DFT results

At the r2SCAN+D4+SOC level, Ca3NP in P63/mmc, no. 194 shows a volume per atom of 21.0 Å³ per atom. As measured, Ca3NP (Pm-3m) has a volume of 21.16 Å³/atom (diffraction).

According to PET-MAD-S 1.6+D3(BJ) (machine-learned potential), SiAsS in P-1, no. 2 (+2.4% uniaxial strain parallel to [100]) has a volume per atom of 23.3 Å³ per atom.

According to r2SCAN+D3(BJ)-ATM, Na2Li2BaP2 in R-3m, no. 166 has a volume per atom of 21.9 Å³ per atom.

According to r2SCANh, AgZn2InO4 in I-42m, no. 121 (-1% uniaxial strain parallel to [110]) has a volume per atom of 13.6 Å³ per atom.

At the MACE-MPA-0 (machine-learned potential) level, CaAl2O4 in P6322 shows a volume per atom of 13.8 Å³ per atom. As measured, CaAl2O4 (P21/c) has a volume of 12.73 Å³/atom (diffraction).

According to DFT-r2SCAN, AsP3 in R3, no. 146 has a volume per atom of 20.6 Å³ per atom.

According to r2SCAN+D3(BJ), ScZn3GaS6 in R3m, no. 160 has a volume per atom of 19.9 Å³ per atom.

At the PET-OMAD-S (machine-learned potential) level, CaO in P63/mmc shows a volume per atom of 13.5 Å³ per atom. In experiments on CaO (Fm-3m), the volume is 13.92 Å³/atom (298 K, diffraction).

At the DFT-PBEsol level, manganese(II) oxide in Cmc21, no. 36 (-3% equibiaxial strain in (001)) (remark: doubtful: it relaxed to a cell whose proportions differ from the given one's by over 8%) shows a volume per atom of 11.6 Å³ per atom. In the lab, unstrained MnO (Fm-3m) shows a volume of 10.99 Å³/atom (diffraction).

At the DFT (LDA) level, BaIn2 in P6/mmm shows a volume per atom of 33.3 Å³ per atom.

According to PET-OMAD-S (machine-learned potential), Ti3Ga in Pm-3m has a volume per atom of 15.6 Å³ per atom. Measurements on Ti3Ga (P63/mmc) find a volume of 16.54 Å³/atom (diffraction).

According to PET-MAD-S 1.6 (machine-learned potential), BeSO4 in I-4 (at 3 GPa) has a volume per atom of 10.7 Å³ per atom. Experiment gives BeSO4 (I-4) at ambient pressure a volume of 11.59 Å³/atom (diffraction).

At the mBEEF level, NaLi2YP2 in P-3m1, no. 164 shows a volume per atom of 17.3 Å³ per atom.

According to DFT-PBEsol, Ba3La4O9 in R3 has a volume per atom of 19.2 Å³ per atom.

At the PET-OMat-S (machine-learned potential) level, Cd2SnSiP4 in I-4, no. 82 (+1.2% equibiaxial strain in (110)) shows a volume per atom of 24.3 Å³ per atom.

At the SevenNet-l3i5 (machine-learned potential) level, Cu2CdSiSeTe3 in Cm, no. 8 shows a volume per atom of 27.2 Å³ per atom.

According to DFT-HSE06, Mo2IrRh in P4/mmm, no. 123 has a volume per atom of 14.4 Å³ per atom.

At the HSEsol level, MgCdPt2In2 in P-4m2 (+1% biaxial strain in the (001) plane) shows a volume per atom of 21.0 Å³ per atom.

At the PET-OMat-S (machine-learned potential) level, BeAg2TiSe4 in I-4, no. 82 shows a volume per atom of 23.8 Å³ per atom.

According to PET-OMat-S (machine-learned potential), ScTaAl4 in F-43m, no. 216 has a volume per atom of 16.8 Å³ per atom.

At the DFT-r2SCAN level, ordered Si0.5Ge0.5 in P-3m1, no. 164 shows a volume per atom of 21.3 Å³ per atom.

At the DFT-r2SCAN level, BaPt2Sn2 in I4/mmm shows a volume per atom of 25.5 Å³ per atom.

According to r2SCAN+D3(BJ), hydrogen chloride phase III (1 GPa) has a volume per atom of 16.7 Å³ per atom. As measured, HCl (Cmc21) at ambient pressure has a volume of 19.77 Å³/atom (diffraction).

At the PET-MAD-S 1.6+D3(BJ) (machine-learned potential) level, rubidium hexachlorozirconate in R-3, no. 148 (+2.4% equibiaxial strain in (11-20)) shows a volume per atom of 29.5 Å³ per atom. When unstrained Rb2ZrCl6 (Fm-3m) is measured, the volume is 29.29 Å³/atom (diffraction).